Calculated properties

crystal, space group, case, functional, maximum site-projected spin moment [μ_B], experiment
cobalt fluoride, #136, -0.8% biaxial strain in the (001) plane, HSE03, 2.785, "unstrained CoF2 (rutile, P42/mnm): ordered moment 2.57 μB (powder, for Co, neutron diffraction)"